Calculations on CaCl2-type calcium dibromide [Pnnm, no. 58] with DFT (PBEsol) yield a theoretical lowest direct bandgap of 4.503 eV.
With HSE06 hybrid DFT, we obtain for Ga3Al3As4P2 [P1] (remark: doubtful: it includes the strain energy of another functional's geometry) a mixing energy relative to GaAlAs2 and GaAlP2 in the Cm structure of 1.281 meV/atom.
Calculations on a substitutional antimony atom in diamond-cubic germanium (1 in every 32 substituted) with DFT (PBEsol) yield an energy of substitution of 0.8 eV.
With DFT (PBEsol), we obtain for an AuSn2(111) slab [Fm-3m, no. 225] (3.9 Å thin film) a work function Φ of 4.2 eV.
Calculations on ordered Ga0.8Al0.2As [Cm, no. 8] with DFT (PBE) yield a mean atomic volume of 24 Å3/atom.
With rev-vdW-DF2, we obtain for ordered Zr0.25Ti0.75 [P6_3/mmc, no. 194] an electronic density of states near the Fermi level (within about 0.2 eV) of 1.145 states/eV per atom.
With DFT (PBEsol), we obtain for a neutral arsenic-on-phosphorus antisite defect in Ga2AlPAs2 [I-4m2, no. 119] (30-site supercell, all Δμ = 0 relative to the elemental phases) a ΔEf of 0.1 eV.
Calculations on phosphorus incorporated on the sulfur sublattice (4-fold site) in PbSbS2Br [C2/m, no. 12] (1 in every 12 substituted) with DFT (PBE) yield an energy of substitution of 1.6 eV.
Calculations on HInO2 [Pmn2_1, no. 31] with DFT-LDA (remark: doubtful) yield a shortest interatomic distance of 1.149 angstrom.
Calculations on a Ni3Cu(100) slab [I4/mmm, no. 139] (7.1 Å thin film) with SevenNet-l3i5 (machine-learned potential) yield a surface energy σ of 1.9 J m-2.
With DFT (PBEsol), we obtain for vanadium incorporated on the titanium sublattice in lead zirconate titanate 50/50 [P4mm, no. 99] (1 in every 4 substituted) an a of 3.986 angstrom, a lattice parameter c of 8.409 angstrom, an average distance from the impurity site to its closest neighbour of 1.680 angstrom and a ΔV/V (per-atom volumes) of -0.455 %.
Calculations on an ytterbium(II) hydride(110) slab [Pnma, no. 62] (5.9 Å thin film) with HSE06 hybrid DFT (remark: 4f levels left out) yield an electron affinity of 1.4 eV.
With DFT (PBE), we obtain for an elemental tantalum(110) slab [Im-3m, no. 229] (7.0 Å thin film) a surface energy σ of 2.4 J m-2. When Ta (bcc, Im-3m) is measured, the mean surface energy is 2.9 J/m² (best value, extrapolated to 0 K).
With RPBE+D3(BJ), we obtain for a 2D sheet of ordered Sb2Se0.5Te2.5 [Cm, no. 8] (2-layer) (remark: doubtful) an electron affinity of 4.5 eV.
Calculations on face-centered cubic gold with r2SCAN meta-GGA yield an electronic density of states near the Fermi level (within about 0.4 eV) of 0.293 states/eV per atom.
Calculations on a wolfram(110) slab [Im-3m, no. 229] (11.2 Å thin film) with WC yield an electronic density of states near the Fermi level (within about 0.2 eV) of 0.696 states/eV per atom.
Calculations on phosphorus incorporated on the silicon sublattice (site 1 of 3) in ordered Sn0.5Si0.5C [P3m1, no. 156] (1 in every 9 substituted) with rSCAN (remark: doubtful: the moment doesn't fit the electron count, so bands are partly filled on this k-mesh) yield a theoretical widest gap in the density of states around EF of 0.822 eV and a theoretical HOMO-LUMO gap of 0.000 eV.
Calculations on a neutral zinc-on-magnesium antisite defect (site 2 of 3) in ordered Mg0.375Zn0.625O [P3m1, no. 156] (simulation box of 48 atoms) with DFT (PBEsol) yield a mean outward NN displacement Δr around the defect of 0.013 angstrom and a largest displacement magnitude among host-lattice atoms of 0.043 angstrom.
Calculations on a 2D sheet of portlandite (CaH2O2) (3-layer) with PBE+D3(BJ) yield an electron affinity of 1.1 eV.
With DFT (PBE), we obtain for Ni4SiGeO8 [F-43m, no. 216] an electron band mass of 0.86 m_0.
Calculations on selenium incorporated on the arsenic sublattice in WZ aluminium arsenide (1 in every 18 substituted) with DFT (PBE) yield an a of 4.074 angstrom, a lattice parameter c of 6.611 angstrom, an average distance from the impurity site to the 4 nearest atoms of 2.575 angstrom and a ΔV/V (per-atom volumes) of 0.730 %.
With DFT (PBE), we obtain for a chalcopyrite AISe(110) slab (6.6 Å thin film) a theoretical band gap of 1.3 eV. As measured, bulk AgInSe2 (I-42d) has a band gap of 1.18 eV.
With HSE06@PBE, we obtain for a neutral selenium vacancy (next to 2 Bi and 4 Sb) in a sheet of BiSb3Se2Te4 (simulation box of 20 atoms) a theoretical widest gap in the density of states around EF of 0.564 eV and a theoretical HOMO-LUMO gap of 0.564 eV.
With HSE06@PBE, we obtain for a 2D sheet of orthorhombic molybdic anhydride (2-layer) a theoretical band gap of 3.3 eV. When bulk MoO3 (orthorhombic, Pnma) is measured, the band gap is 3.03 eV (powder, UV-vis diffuse reflectance).
With r2SCAN meta-GGA, we obtain for manganese incorporated on the chromium sublattice in spinel magnesium chromite (x_Mn = 25%) (remark: not the ground state) a total spin moment per cell of 13 μB and a largest local magnetic moment (spin contribution) of 3.757 μB.
With DFT (PBE), we obtain for the (010) surface of orthorhombic MgSiN2 [Pna21] (13.0 Å film) an ionization potential (IP) of 5.5 eV.
With r²SCAN+rVV10, we obtain for Ge2SbGaTe5 [P3m1, no. 156] an electronic density of states near the Fermi level (within about 0.4 eV) of 0.301 states/eV per atom.
With DFT (PBE), we obtain for a w-boron nitride(11-20) slab (3.8 Å thin film) an ionization potential (IP) of 6.2 eV.
Calculations on a neutral tantalum vacancy in WTaO4 [P-42_1m, no. 113] (24-site supercell, all Δμ = 0 relative to the elemental phases) with DFT (PBE) yield a ΔEf of 2.7 eV.
Calculations on gold incorporated on the platinum sublattice (site 1 of 2) in ordered W0.5Mo0.5Pt [Pmm2, no. 25] (x_Au = 12.5%) with DFT (PBEsol) yield an a of 2.735 angstrom, a unit-cell parameter b of 4.475 angstrom, a lattice parameter c of 4.927 angstrom, an average distance from the impurity site to the 12 nearest atoms of 2.794 angstrom and a ΔV/V (per-atom volumes) of 0.795 %.
Calculations on a perovskite sodium trifluorozincate(001) slab (5.4 Å thin film) with HSE06@PBE yield an electron affinity of 2.8 eV.
Calculations on a neutral S vacancy (site 1 of 2) in 4H-ZnS [P63mc] (32-atom cell, Zn-rich) with PBE+D3(BJ) (remark: doubtful: it includes the strain energy of another functional's geometry) yield a ΔEf of 2.0 eV.